DFT results

| compound | symmetry | system | method | remark | result | observed |
|---|---|---|---|---|---|---|
| TiRuO3 | No. 161 | -1% biaxial strain in the (0001) plane | r²SCAN | - | cell length a 4.831 Å; unit cell dimension c 15.13 Å; crystallographic density Dx 6.413 g cm⁻³; average distance from each atom to its closest neighbor 1.962 Å; shortest bond length from O to its first coordination sphere 1.940 Å; longest O–neighbour distance in the first coordination sphere 2.106 Å | - |
| HfSiC2 | R3m | - | SevenNet-l3i5+D3(BJ) (machine-learned potential) | - | lowest zone-center optical phonon frequency (negative if imaginary) 21.50 cm⁻¹ | - |
| Al7P6As | No. 160 | - | DFT-LDA | - | compression modulus 87 GPa | - |
| Pb2BiTaO6 | No. 38 | - | rSCAN | - | ΔHf -1.90 eV atom⁻¹ | - |
| RbWP2F | P4/mmm | - | GGA-PBEsol | - | DOS near EF (about ±0.2 eV) 0.534 states/eV per atom | - |
| Mo3VSe4Te4 | Cm | +0.5% uniaxial strain along [100] | r²SCAN+rVV10 | - | longest Se–neighbour distance in the first coordination sphere 2.543 Å; avg. transverse strain εT -0.056 % | - |
| Fe2Ni3 | No. 164 | -4.5% biaxial strain in the (0001) plane | GGA-PBE | - | DOS near EF (about ±0.2 eV) 1.219 states/eV per atom; DOS spin polarization near EF -31.05 %; largest atomic spin magnetic moment 2.268 μ_B; ΔE vs. the undeformed cell 66.36 meV per atom; direction-averaged in-plane stress σip (positive for tension) -20.36 GPa | - |
| B20 FeSi | - | -1.5% uniaxial strain along [111] | SevenNet-0 (machine-learned potential) | - | mean atomic volume 10.9 Å³/atom | - |
| NaBiS2 | No. 166 | - | HSE06@PBE | - | calculated minimum vertical band gap 2.236 eV | NaBiS2 (alloy, Fm-3m): band gap 1.4 eV (nanostructure, optical absorption) |
| ZnSnP2 | No. 43 | I-4 order | DFT-LDA | - | E − E(I-42d ordering) 0.000 meV per atom | - |
| HgGa2S4 | No. 40 | +2.4% biaxial strain in the (001) plane | GGA-PBE | - | calculated energy gap 0.64 eV | unstrained HgGa2S4 (I-4): band gap 2.84 eV (single crystal, photoelectric measurements) |
| HfTa3N4 | No. 166 | at 2 GPa | SCAN | - | DOS near EF (about ±0.2 eV) 0.383 states/eV per atom | - |
| CuInGeS4 | No. 82 | +2.4% biaxial strain in the (001) plane, other dimensions held | GGA-PBE | - | electron effective mass m* 0.19 m_0 | - |
| CdPbSi2O7 | No. 5 | - | GW (G0W0 from PBEsol) | - | calculated minimum vertical band gap 2.527 eV | - |
| HfMoV2S8 | P2/m | - | GGA-PBE | - | DOS near EF (about ±0.4 eV) 0.650 states/eV per atom | - |
| Fe | Fd-3m | - | GGA-PBE | doubtful | DOS near EF (about ±0.2 eV) 0.921 states/eV per atom | - |